First-principles data

Formula	Symmetry	System	measured	Theory	Remark	Result
ferroelectric LiTaO3	R3c	-	longitudinal speed of sound = 6.19 km/s (acoustic velocity for backward Brillouin scattering), transverse speed of sound = 3.514 km/s (trigonal, 298 K, Hill average of measured adiabatic single-crystal elastic constants), Debye temperature = 452 K (diffraction, tantalum-rich crystal, X-ray Debye-Waller factor)	revPBE+D3	-	longitudinal sound speed 5.77 km s⁻¹; vT 3.43 km s⁻¹; Debye temperature TD 515 K
1T-PtS2	P-3m1	on the r2SCAN+rVV10 structure	-	TASK	-	computed smallest direct gap 1.28 eV
trirutile cobalt tantalate	-	-	-	DFT (PBE)	in its own antiferromagnetic order	magnetic moment per atom 0.00 μ_B/atom
calcite calcium carbonate	#167	-	C33 = 84 GPa (calcite), C44 = 33.5 GPa (calcite), C66 = 46 GPa (Brillouin scattering)	RPBE	-	elastic stiffness c33 76.7 GPa; elastic stiffness c44 27.7 GPa; elastic stiffness c66 40.4 GPa
CaMn2O4	Pbcm	-	ordered moment = 3.6 μB (orthorhombic, for Mn, 4.2 K)	LAK	-	spin magnetic moment μS on the manganese atom 3.27 Bohr magnetons
orthorhombic aluminum tungstate	-	-	-	optB88-vdW	-	volume 15.6 Å3/atom
CaAl2Si2O7(OH)2·H2O	Cmcm	-	a = 5.847, b = 8.79, c = 13.128 Å (295 K, diffraction, on the paper's own axes)	r²SCAN+D3	-	lattice parameter along the a axis 5.799 Å; lattice constant b 8.791 Å; lattice parameter c 13.101 Å
sodium nitrite (NaNO₂)	#44	-	volume = 13.83 Å³/atom (diffraction)	BLYP	-	volume 14.3 Å3/atom